Compound; Space group; Functional; Volume [Å³/atom]; experimental value
monoclinic CsCdAsS₃; P2₁/c, #14; r2SCAN+rVV10; 29; volume 29.41 Å³/atom (296 K, diffraction)
orthorhombic Ba₂Ge₂Se₅; Pnma, #62; r2SCAN+rVV10; 29; -